DFT results

| Compound | Space group | System | Method | Remark | Volume [Å³/atom] | lab value |
|---|---|---|---|---|---|---|
| ZrTeSe4 | C2/m | - | r2SCAN+D3(BJ) | - | 27 | - |
| orthorhombic Ta3W | Immm | - | HSE06 | - | 17 | - |
| Sr2LuRuO6 | P4/mmm | - | PBEsol | not the ground state | 14 | Sr2LuRuO6 (P21/c): volume = 13.36 Å³/atom (diffraction) |
| monoclinic C2H6Zn | P21/c | under 2 GPa pressure | r2SCAN+D3(BJ) | - | 8 | C2H6Zn (P21/c) at ambient pressure: volume = 10.61 Å³/atom (150 K, diffraction) |